[r2SCAN] C2SiTa (P3m1), Ga-on-Si substitution (site 2 of 3), 1 in 12: cell parameter a = 3.227 Å, unit cell dimension c = 16.35 Å, mean distance between the dopant and its 4 nearest neighbours = 2.050 Å, volumetric strain based on volume per atom = 0.718 %
[LDA] lead(II) telluride (Fm-3m), (110) face, 18.1 Å film: VBM depth below vacuum = 4.87 eV; vs lab value: PbTe (Fm-3m): ionisation energy = 4.9 eV (photoemission threshold)
[PBE+D3(BJ)] MoS3TeW (P3m1), Nb-on-W substitution, under -1.5% of biaxial strain in the (0001) plane (on the ordered crystal's own axes), 1 in 4: cell parameter a = 3.186 Å, unit cell dimension c = 12.54 Å, mean distance between the dopant and its 6 nearest neighbours = 2.594 Å, volumetric strain based on volume per atom = 0.111 %
[PBEsol] Al6AsP3Sb2 (C2): E_f = -0.35 eV/atom
[PBE] GeNiPdSi (Pmn21), (100) face, 3.5 Å film: average distance from each atom to its closest neighbor = 2.270 Å, z_max − z_min of the slab's atomic positions = 2.267 Å, separation of the closest pair of atoms = 2.188 Å
[PBE+D3(BJ)] rutile germania (P42/mnm), (100) face, 6.7 Å film (remark: doubtful: it includes the strain energy of another functional's geometry): surface formation energy = 1.13 J/m²
[PBEsol] AlRe2 (I4/mmm), Ti-on-Re substitution, 1 in 18: substitution energy E_sub = -0.05 eV
[rev-vdW-DF2] MoNbSe4 (Cm), two-dimensional crystal, 1 layer: E_f = -0.68 eV/atom
[MS2] Co5PdPt4 (P4/mmm), Au-on-Pt substitution (site 1 of 2), 25% Au: electronic DOS in a window of about ±0.4 eV centered on the Fermi energy = 0.640 states/eV per atom, spin polarization near the Fermi level = -39.90 %, M_tot per cell = 10.67 μB, max. atomic spin moment m_s = 1.956 μB
[HSE06@PBE] sinoite (disilicon dinitride oxide), (110) face, 9.4 Å film: calculated energy gap = 5.07 eV
[PBEsol] Pd4Se (P-421c), (001) face, 8.5 Å film: surface formation energy = 1.42 J/m²
[HSEsol] LaN2OTa (Fmmm), (110) face, 11.2 Å film: calculated E_g^dir = 2.122 eV; vs lab value: bulk LaN2OTa (alloy, Imma): band gap = 2.0 eV (optical measurement)
[PBEsol+D3(BJ)] ordered AlP0.5As0.5 (P3m1), Ge-on-P substitution, under +1.2% of biaxial strain in the (0001) plane, 1 in 9: calculated largest energy gap near the Fermi level = 1.514 eV, calculated electronic gap between occupied and empty levels = 0.000 eV
[PBEsol] GeSi5N8 (Pm), neutral N vacancy (site 3 of 8), 28-atom cell: mean outward NN displacement Δr around the defect = -0.135 Å, largest host-atom relaxation distance = 0.373 Å
[PET-OMat-S (machine-learned potential)] Mg3Cd5Se2Te6 (Cm), Sb substituting for Te (site 6 of 6), 1 in 18: substitution energy E_sub = 1.57 eV
[rSCAN] SrBi2O4, sheet: electron affinity (EA) = 1.86 eV
[MACE-MPA-0 (machine-learned potential)] ScTaO4 (C2/m) (remark: without LO-TO splitting): ω_max(Γ) = 827 cm^-1
[PBEsol] LaPt3Si (Pm), neutral Si vacancy, 30-atom cell, from the pure elements: defect formation energy = 2.76 eV
[HSE06] Hf2O8TiZr (P-42m), neutral Ti self-interstitial, 24-atom cell: calculated largest energy gap near the Fermi level = 3.070 eV, calculated electronic gap between occupied and empty levels = 1.182 eV
[LDA] ordered Ge0.8Si0.2 (C2/m), (100) face, 17.2 Å film, hydrogen-capped: VBM depth below vacuum = 4.26 eV
[r2SCAN] chalcopyrite N2NaP, (110) face, 7.0 Å film (remark: doubtful: it includes the strain energy of another functional's geometry): surface formation energy = 1.54 J/m²
[PBE] TiVO4 (P21/m): average distance between Ti and its 5 nearest neighbours = 1.913 Å
[MACE-MPA-0+D3(BJ) (machine-learned potential)] ordered SnS1.5Se0.5 (Pmc21): E_f = -0.52 eV/atom
[r2SCAN] PdPtSSe2Te, two-dimensional crystal: cell parameter a = 5.664 Å, unit-cell parameter b = 5.889 Å, average distance from each atom to its closest neighbor = 2.377 Å, geometric thickness (center to center of the outermost atoms) = 1.812 Å, average distance between S and its 3 nearest neighbours = 2.321 Å, average distance between Te and its 3 nearest neighbours = 2.566 Å
[PBEsol] O8SiTi3 (Immm): calculated energy gap = 1.52 eV
[PBE0@PBE] tetragonal hafnia, (100) face, 8.9 Å film: electron affinity (EA) = 1.03 eV; vs lab value: HfO2 (phase not stated): electron affinity = 2.7 eV
[r2SCAN] testibiopalladite (PdSbTe), (001) face, 10.0 Å film: work function = 4.65 eV
[PET-OMat-S (machine-learned potential)] A15 triniobium aluminide (Pm-3n): E_f = -0.18 eV/atom; vs lab value: formation enthalpy = -77 kJ/mol (powder, 298 K, Knudsen effusion vapour pressure)
[LDA (VWN)] NbS6Sn2 (P-3m1): electronic DOS in a window of about ±0.4 eV centered on the Fermi energy = 0.230 states/eV per atom
[PET-MAD-S 1.6 (machine-learned potential)] Ag4AlCu (Pm): E_f = 0.04 eV/atom
[PBE] L11 CuNi, (11-20) face, 8.7 Å film: work function = 4.48 eV
[PBE] rock-salt BaS (Fm-3m): V/N = 33.4 A^3/atom; vs lab value: volume = 32.58 Å³/atom (diffraction)